Computed values

Q: What does rev-vdW-DF2 give for Rb5Li6B11O22 (C2)?
A: The a-axis lattice constant is 11.651 Å, the lattice parameter b is 7.139 Å, the c-axis length is 13.747 Å and the interaxial angle β is 106.70 °.

Q: What does vdW-DF-cx give for KF (Fm-3m)?
A: The a-axis lattice constant is 5.352 Å.
When it is measured, a = 5.35 Å (experimental value quoted from Bührer).

Task: estimate the revTPSS result for CeCoIn5 (P4/mmm).
Answer: a-axis lattice constant 4.547 Å and c-axis length 7.419 Å
Experiment gives it a = 4.62, c = 7.56 Å (powder X-ray diffraction).

Q: What does DFT-LDA give for GdRh2Si2 (I4/mmm)?
A: The a-axis lattice constant is 3.992 Å and the c-axis length is 9.897 Å.
Measurements on GdRh2Si2 (I4/mmm) find a = 4.042, c = 9.986 Å (ThCr2Si2-type tetragonal, powder X-ray diffraction).

Task: estimate the HSEsol result for ReB4 (P63/mmc).
Answer: a-axis lattice constant 2.901 Å and c-axis length 10.740 Å
Measurements on it find a = 2.93, c = 10.815 Å (hexagonal, puckered boron layers linked by B2 dumbbells, 300 K, synchrotron powder XRD).

Task: estimate the GGA-PBE result for iridarsenite (IrAs2).
Answer: a-axis lattice constant 6.137 Å, lattice parameter b 6.145 Å, c-axis length 6.240 Å and interaxial angle β 112.99 °
Experiment gives it a = 6.055, b = 6.072, c = 6.159 Å (powder, on the paper's own axes).

Task: estimate the PBE+D3 result for Cs2AgSbCl6 double perovskite (Fm-3m).
Answer: a-axis lattice constant 10.692 Å
Measurements on it find a = 10.701 Å (powder X-ray diffraction).

Q: What does vdW-DF3-opt2 give for TmZn (Pm-3m)?
A: The a-axis lattice constant is 3.480 Å.
Measurements on it find a = 3.51 Å.

Q: What does r²SCAN0 give for delafossite CuGaO2 (R-3m)?
A: The a-axis lattice constant is 2.951 Å and the c-axis length is 17.053 Å.
Experimentally, it has a = 2.98 Å (delafossite).

Q: What does GGA-PBEsol give for IrSe2 (Pnma)?
A: The a-axis lattice constant is 20.910 Å, the lattice parameter b is 3.759 Å and the c-axis length is 5.927 Å.
Experimentally, it has a = 20.94, b = 3.74, c = 5.93 Å (diffraction, on the paper's own axes).

Task: estimate the optB88-vdW result for rhombohedral GaF3.
Answer: a-axis lattice constant 4.911 Å and c-axis length 13.290 Å
As measured, it has a = 5, c = 12.97 Å (VF3 type).

Task: estimate the revPBE+D3 result for antifluorite Na2Se.
Answer: a-axis lattice constant 6.679 Å
When it is measured, a = 6.823 Å (antifluorite).

Q: What does PBE0 give for 6H-perovskite Ba3ZnSb2O9?
A: The a-axis lattice constant is 5.861 Å and the c-axis length is 14.493 Å.
As measured, it has a = 5.857 Å (6-layer polytype, 295 K, powder X-ray diffraction).

Task: estimate the LAK result for n = 2 Ruddlesden–Popper Sr3Ti2O7.
Answer: a-axis lattice constant 3.928 Å and c-axis length 20.531 Å
In the lab, it shows a = 3.899, c = 20.31 Å (X-ray and neutron powder diffraction).

Q: What does DFT-LDA give for Ba2ZnSi2O7 (C2/c)?
A: The a-axis lattice constant is 8.319 Å, the lattice parameter b is 10.534 Å, the c-axis length is 8.329 Å and the interaxial angle β is 111.41 °.

Q: What does r²SCAN0 give for CdCl2 (R-3m)?
A: The a-axis lattice constant is 3.857 Å and the c-axis length is 18.327 Å.
In experiments on CdCl2 (R-3m), a = 3.846 Å (CdCl2 type).